Computed values

WC gives CsIF2 (P63/mmc) a volume of 33.0 Å3/atom. r2SCAN gives Al$_{5}$Co$_{4}$Ir (P4/mmm, No. 123) a volume of 11.8 Å3/atom. PET-OMAD-S+D3(BJ) (machine-learned potential) predicts that Ba2ZnF6 (I4/mmm) has a volume of 14.6 Å3/atom. PBEsol gives Au$_{4}$Ni$_{3}$ (I4/mmm, No. 139) (spin-paired calculation) a volume of 14.1 Å3/atom. PET-MAD-S 1.6 (machine-learned potential) predicts that BrF$_{2}$Na (R-3m, No. 166) (at a pressure of 5 GPa) has a volume of 15.9 Å3/atom. SCAN predicts that Ag$_{2}$CuIn (P3m1, No. 156) has a volume of 17.1 Å3/atom. PBEsol predicts that Ag$_{7}$Zn$_{3}$ (C2/m, No. 12) ((001) biaxial strain, ε = -2%) has a volume of 15.6 Å3/atom. GFN1-xTB (tight binding) predicts that MoSe$_{7}$TeW$_{3}$ (P3m1, No. 156) has a volume of 18.9 Å3/atom. rVV10 predicts that Al$_{2}$BrClTe$_{2}$ (Cm, No. 8) has a volume of 32.1 Å3/atom. In the lab, HgSe (F-43m) shows a volume of 28.07 Å³/atom (diffraction). PBEsol predicts that rock salt HgSe (initial structure: rock salt) has a volume of 22.7 Å3/atom. PET-MAD-S 1.6 (machine-learned potential) gives Cd$_{3}$Se$_{4}$Zn (P-43m, No. 215) a volume of 27.2 Å3/atom. r2SCAN gives MgS$_{3}$Se$_{2}$Zn$_{4}$ (R3m, No. 160) a volume of 21.4 Å3/atom. SevenNet-l3i5 (machine-learned potential) gives CoScSi$_{2}$Ta (C2/m, No. 12) (at a pressure of 2 GPa) a volume of 14.8 Å3/atom. Experiment gives unstrained BiBr3 (C2/m) a volume of 36.37 Å³/atom (diffraction). r2SCAN+D3(BJ) gives BiBr$_{3}$ (P2$_{1}$/c, No. 14) (+1% strain applied along the [010] axis) a volume of 35.9 Å3/atom. HSE06 predicts that BeSe2 (Pnnm) has a volume of 17.5 Å3/atom. HSE06 predicts that Ga$_{2}$S$_{2}$Te (I4$_{1}$md, No. 109) ((110) biaxial strain, ε = -2%) has a volume of 25.5 Å3/atom. PET-OMat-S (machine-learned potential) gives Al$_{2}$Ga$_{3}$Zr$_{3}$ (Pmmm, No. 47) ((100) biaxial strain, ε = +1.5%) a volume of 18.8 Å3/atom. In the lab, CoIn2 (Fddd) at ambient pressure shows a volume of 18.46 Å³/atom (diffraction). r2SCAN+rVV10 gives CoIn$_{2}$ (Fddd, No. 70) (at a pressure of 2.5 GPa) a volume of 17.4 Å3/atom. MACE-MPA-0 (machine-learned potential) predicts that In3AuAl3Ge2 (P-62m) has a volume of 20.9 Å3/atom. HSE06 predicts that cubic spinel Ga$_{2}$O$_{4}$Zn has a volume of 10.4 Å3/atom. r2SCAN gives MoO$_{4}$Pb$_{2}$ (I4/mmm, No. 139) a volume of 14.4 Å3/atom. When CdMg (Pmma) is measured, the volume is 21.31 Å³/atom (diffraction). LDA predicts that B19 CdMg has a volume of 19.6 Å3/atom. In experiments on C6H11NO5 (P1), the volume is 8.15 Å³/atom (150 K, diffraction). PET-OMAD-S+D3(BJ) (machine-learned potential) predicts that C$_{6}$H$_{11}$NO$_{5}$ (P1, No. 1) has a volume of 7.8 Å3/atom. PET-OMAD-S (machine-learned potential) predicts that Ag$_{4}$CaGe$_{2}$PbS$_{8}$ (P222, No. 16) has a volume of 21.2 Å3/atom.